Simulation summary

At the PBEsol level, La<sub>2</sub>CoCuO<sub>6</sub> in R-3 shows a volume of 11 Å³ per atom.

According to PET-OMat-S (machine-learned potential), VPt<sub>4</sub> in C2/m has a volume of 15 Å³ per atom.

At the r2SCAN level, MgBeSi<sub>2</sub>P<sub>4</sub> in I-4 shows a volume of 19 Å³ per atom.

According to r2SCAN, CrGa in Fd-3m has a volume of 14 Å³ per atom. Measurements on CrGa (R-3m) find a volume of 13.78 Å³/atom (diffraction).

According to HSE06+D3, CSe<sub>2</sub> in Pnma has a volume of 33 Å³ per atom.

At the PBEsol level, Mn2Co21B6 in Fm-3m (at 3 GPa) shows a volume of 9 Å³ per atom.

According to r2SCAN, Pd<sub>4</sub>Ge in P-1 has a volume of 15 Å³ per atom.

At the PET-MAD-S 1.6 (machine-learned potential) level, HfSi<sub>4</sub>C<sub>4</sub>Sn in Cm ((001) biaxial strain, ε = -3%) shows a volume of 13 Å³ per atom.